Q: What does r2SCAN meta-GGA give for orthorhombic CaMnTiN3 (space group #63)?
A: The V/N is 12.0 A^3/atom.

Task: estimate the r2SCAN meta-GGA result for cubic Sc4SiS8 (space group #216).
Answer: mass per unit volume 2.76 g/cm³, signed distance to the hull of all other phases (positive above) 125 meV/atom and cohesive energy of the solid 5.14 eV per atom

Q: What does r2SCAN meta-GGA give for monoclinic Hf3O4 (space group #11)?
A: The mass per unit volume is 10.97 g/cm³, the signed distance to the hull of all other phases (positive above) is 54 meV/atom, the cohesive energy of the solid is 7.56 eV per atom and the density of states at the Fermi energy is 0.08 per eV per atom.

Q: What does r2SCAN+U give for Cs3CoFe3O8 (space group P1)?
A: The B0 is 45 GPa.

Q: What does HSE06 hybrid DFT give for Bi2CuO4 (space group I4/mmm)?
A: The formation energy is -0.88 eV per atom.

Task: estimate the r2SCAN meta-GGA result for the (100) facet of cubic Nb3In (space group #223).
Answer: surface energy σ 1.98 J/m^2

Task: estimate the r2SCAN+rVV10 result for Li3MgBiTe (space group R3m).
Answer: B0 31 GPa

Task: estimate the r2SCAN meta-GGA result for In2SiO5 (space group C2/m).
Answer: formation energy -2.20 eV per atom

Task: estimate the r2SCAN meta-GGA result for LiLaHf2N4 (space group Cmcm) (no spin).
Answer: V/N 12.3 A^3/atom

Q: What does HSE06 hybrid DFT give for Ru2Ge3 (space group Pbcn)?
A: The calculated Eg (direct) is 0.86 eV, the calculated Eg^SOC is 0.86 eV, the mass per unit volume is 9.34 g/cm³ and the signed distance to the hull of all other phases (positive above) is -89 meV/atom.
Experimentally, Ru2Ge3 (Pbcn) has a band gap of 0.52 eV (orthorhombic, resistivity vs temperature), a band gap of 0.52 eV (low-temperature, thermal gap) and a density of 9.23 g/cm³ (orthorhombic).

Q: What does r2SCAN+U give for cubic MgTi3O4 (space group #225)?
A: The mass per unit volume is 3.74 g/cm³ and the signed distance to the hull of all other phases (positive above) is 159 meV/atom.

Q: What does r2SCAN+rVV10 give for the (113) facet of tetragonal CdSnSb2 (space group #115)?
A: The surface energy σ is 0.59 J/m^2.

Q: What does r2SCAN meta-GGA give for TiZnSn6 (space group Aea2)?
A: The formation energy is 0.08 eV per atom.

Q: What does r2SCAN+rVV10 give for rhombohedral HgGeTe2 (space group #166)?
A: The formation energy is -0.05 eV per atom.

Task: estimate the r2SCAN meta-GGA result for orthorhombic Ta2N3 (space group #71).
Answer: formation energy -1.25 eV per atom

Q: What does r2SCAN meta-GGA give for FePd6Au (space group C2/m)?
A: The total magnetic moment per atom is 0.62 μB per atom.

Q: What does r2SCAN with spin-orbit coupling in second variation give for tetragonal cobalt monoselenide?
A: The μ_orb of the most magnetic atom (r2SCAN) is 0.092 μB.

Task: estimate the r2SCAN meta-GGA result for orthorhombic ErFe4Si2 (space group #58).
Answer: stabilization energy of the best altermagnetic state over the best non-altermagnetic state -27.8 meV per magnetic atom

Q: What does r2SCAN meta-GGA give for cubic Y3SbO6 (space group #199)?
A: The total magnetic moment per atom is 0.00 μB per atom.

Q: What does r2SCAN meta-GGA give for monoclinic TiTaCr (space group #15)?
A: The formation energy is 0.05 eV per atom.

Task: estimate the r2SCAN meta-GGA result for Zr6Nb3C2N7 (space group R-3m).
Answer: B0 275 GPa

Q: What does r2SCAN+rVV10 give for the (101) facet of tetragonal Ni3CdZn4 (space group #121) (without spin polarization) (remark: perhaps lowered by a distortion)?
A: The surface energy σ is 0.34 J/m^2.

Task: estimate the r2SCAN+U+rVV10 result for CrReF7 (space group P21).
Answer: formation energy -2.51 eV per atom

Task: estimate the r2SCAN meta-GGA result for rhombohedral SrSn2Bi2As2 (space group #166).
Answer: total magnetic moment per atom 0.00 μB per atom

Task: estimate the r2SCAN+U result for Mn2Mo3O8 (space group P63mc).
Answer: largest site-resolved magnetic moment 4.17 μB, saturation magnetic polarisation Js 0.00 T and FM stabilisation energy against the most favourable competing order -12 meV per magnetic atom
When it is measured, the ordered moment is 4.2 μB (for Mn, 2 K, neutron powder diffraction).

Q: What does r2SCAN meta-GGA give for orthorhombic CaPtGa2O5 (space group #56)?
A: The calculated energy gap is 1.54 eV.

Task: estimate the r2SCAN meta-GGA result for cubic Ti3MnN (space group #221).
Answer: largest site-resolved magnetic moment 3.74 μB, saturation magnetic polarisation Js 0.42 T, unsigned degree of spin polarisation at EF 37 % and FM stabilisation energy against the most favourable competing order 80 meV per magnetic atom

Task: estimate the r2SCAN meta-GGA result for trigonal KBa2Nb2MoO9 (space group #164).
Answer: largest site-resolved magnetic moment 1.31 μB, saturation magnetic polarisation Js 0.00 T and FM stabilisation energy against the most favourable competing order -182 meV per magnetic atom

Task: estimate the the RPA on formation and cohesion (on r2SCAN's orbitals) result for Sc2NiPt2Si2 (space group Pbam).
Answer: random-phase-approximation (RPA) formation energy -1.11 eV per atom and cohesive energy E_coh from ACFDT-RPA 5.71 eV per atom

Q: What does r2SCAN meta-GGA give for YCo4Cu (space group P-6m2)?
A: The formation energy is -0.04 eV per atom.

Task: estimate the r2SCAN meta-GGA result for rhombohedral TiMnCo4Ge2 (space group #166).
Answer: formation energy -0.38 eV per atom

Q: What does r2SCAN+rVV10 give for monoclinic YIF8 (space group #4)?
A: The calculated energy gap is 5.53 eV.